Q: What does DFT-r2SCAN give for rocksalt NpTe?
A: The cell volume per atom is 31 Å3/atom.

Q: What does DFT-HSE06 give for KInSe2 (No. 122)?
A: The cell volume per atom is 34 Å3/atom.
In the lab, KInSe2 (C2/c) shows a volume of 31.17 Å³/atom (diffraction).

Task: estimate the PET-MAD-S 1.6 (machine-learned potential) result for Sn3GeSe4 (No. 160) (-0.5% [0001] uniaxial strain).
Answer: cell volume per atom 28 Å3/atom

Q: What does DFT-r2SCAN give for HgSe (No. 154)?
A: The cell volume per atom is 28 Å3/atom.
When HgSe (F-43m) is measured, the volume is 27.98 Å³/atom (diffraction).

Q: What does DFT-PBEsol give for tetragonal Zn2TiO4 (ε_biax = -0.75% in the (001) plane)?
A: The cell volume per atom is 11 Å3/atom.
In experiments on unstrained Zn2TiO4 (P4322), the volume is 10.81 Å³/atom (diffraction).

Task: estimate the DFT-PBEsol result for simple cubic Si (ε_biax = +1.5% in the (001) plane) (remark: doubtful: the k-mesh, or the interpolation on it, may be too coarse).
Answer: cell volume per atom 16 Å3/atom
In the lab, unstrained Si (Fd-3m) shows a volume of 20.02 Å³/atom (diffraction).

Task: estimate the DFT-r2SCAN result for spinel CdIn2O4 (Fd-3m) (at 8 GPa).
Answer: cell volume per atom 13 Å3/atom
Measurements on CdIn2O4 (Fd-3m) at ambient pressure find a volume of 13.75 Å³/atom (diffraction).

Q: What does PET-OMAD-S (machine-learned potential) give for Y6NiGe2 (No. 189) (ε_biax = -1% in the (10-10) plane)?
A: The cell volume per atom is 24 Å3/atom.

Q: What does PET-MAD-S 1.6 (machine-learned potential) give for Mg2Zn3SSe4 (R3m) (+3% biaxial strain in the (10-10) plane)?
A: The cell volume per atom is 24 Å3/atom.

Q: What does MACE-MPA-0 (machine-learned potential) give for HfSn3S7Se (No. 160) (ε_biax = -2.4% in the (0001) plane)?
A: The cell volume per atom is 24 Å3/atom.

Task: estimate the DFT-HSE06 result for BaLaNiSbO6 (Cm) (at 8 GPa).
Answer: cell volume per atom 12 Å3/atom

Q: What does MACE-MPA-0 (machine-learned potential) give for Ni2MnSb (No. 221) (ε_biax = -3.6% in the (001) plane)?
A: The cell volume per atom is 14 Å3/atom.
In experiments on unstrained Ni2MnSb (Fm-3m), the volume is 13.50 Å³/atom (diffraction).

Task: estimate the GAM result for CsRbIrCl4Br2 (No. 119) (ε_biax = +1.2% in the (001) plane).
Answer: cell volume per atom 32 Å3/atom

Task: estimate the DFT-HSE06 result for D0a MoNi3 (ε_biax = +1.6% in the (001) plane).
Answer: cell volume per atom 12 Å3/atom
In experiments on unstrained MoNi3 (Pmmn), the volume is 11.90 Å³/atom (diffraction).

Task: estimate the SCAN+rVV10 result for C10H16N2O3Te4 (C2/c).
Answer: cell volume per atom 13 Å3/atom

Q: What does DFT-PBEsol give for CuAuSn (No. 139) (+1.2% [100] uniaxial strain)?
A: The cell volume per atom is 18 Å3/atom.

Q: What does HSE06+D3(BJ) give for C3H6S (No. 14) (external pressure of 1.5 GPa)?
A: The cell volume per atom is 9 Å3/atom.

Q: What does PET-OMAD-S (machine-learned potential) give for InB6N4As3 (No. 44) (ε_biax = -0.8% in the (010) plane)?
A: The cell volume per atom is 10 Å3/atom.

Q: What does DFT-PBEsol give for cubic perovskite TlNiF3 (ε_biax = -1% in the (110) plane)?
A: The cell volume per atom is 13 Å3/atom.

Task: estimate the DFT-r2SCAN result for Y3C2 (No. 166) (external pressure of 1 GPa).
Answer: cell volume per atom 21 Å3/atom

Q: What does DFT-r2SCAN give for Rb4F3Br (No. 47)?
A: The cell volume per atom is 28 Å3/atom.

Q: What does PET-MAD-S 1.6 (machine-learned potential) give for MgRuIn (No. 38) (ε_biax = -1.2% in the (001) plane)?
A: The cell volume per atom is 17 Å3/atom.

Task: estimate the DFT-r2SCAN result for Nb5Si3 (No. 140) (+3% [100] uniaxial strain).
Answer: cell volume per atom 16 Å3/atom
Measurements on unstrained Nb5Si3 (I4/mcm) find a volume of 15.91 Å³/atom (diffraction).

Task: estimate the MACE-MPA-0 (machine-learned potential) result for Cd2As2O7 (P-1).
Answer: cell volume per atom 15 Å3/atom
As measured, Cd2As2O7 (C2/m) has a volume of 13.55 Å³/atom (293 K, diffraction).

Task: estimate the rev-vdW-DF2 result for NbMo2Se4Te2 (No. 187) (-0.8% [11-20] uniaxial strain).
Answer: cell volume per atom 23 Å3/atom

Q: What does SG4 give for CdInBiTe (No. 160)?
A: The cell volume per atom is 36 Å3/atom.

Q: What does SevenNet-0 (machine-learned potential) give for BaP2O6 (No. 15)?
A: The cell volume per atom is 13 Å3/atom.
Experiment gives BaP2O6 (P212121) a volume of 14.08 Å³/atom (diffraction).

Q: What does DFT-PBEsol give for Cu2CdSnTe4 (No. 82) (remark: doubtful: it relaxed to a cell whose proportions differ from the given one's by over 8%)?
A: The cell volume per atom is 29 Å3/atom.

Task: estimate the CHGNet 0.3.0 (machine-learned potential) result for PbGe2SSe2 (No. 44) (external pressure of 6 GPa).
Answer: cell volume per atom 22 Å3/atom

Task: estimate the DFT-PBEsol result for Ga3Al2PSb4 (No. 160) (-3.6% [11-20] uniaxial strain).
Answer: cell volume per atom 27 Å3/atom

Q: What does DFT-PBEsol give for LaFeSi3 (No. 107) (-3% [110] uniaxial strain)?
A: The cell volume per atom is 16 Å3/atom.

Q: What does DFT-r2SCAN give for V3Nb3Ge2Si (No. 189) (FM state)?
A: The cell volume per atom is 15 Å3/atom.